revTPSS run on BaTiO3 [Amm2] finished: cell volume per atom = 12.9 Å³/atom; vs experimental value: volume 12.87 Å³/atom (diffraction)
rev-vdW-DF2 run on In [R-3m] finished: cell volume per atom = 27.5 Å³/atom; vs experimental value: In (I4/mmm): volume 26.02 Å³/atom (diffraction)
MACE-MPA-0 (machine-learned potential) run on Ag3Cd2SbO6 [C2/m] finished: cell volume per atom = 15.9 Å³/atom
r2SCAN run on ZnS [P3m1], -1.6% biaxial strain in the (11-20) plane finished: cell volume per atom = 19.2 Å³/atom; vs experimental value: unstrained ZnS (16-layer polytype, P63mc): volume 19.78 Å³/atom (diffraction)